First-principles data

delafossite cuprous ferrite was studied in PBE0, where its spin moment of Fe equals 4.06 μB. In the lab, CuFeO2 (R-3m) shows an ordered moment of 4.4 μB (for Fe, by neutron diffraction).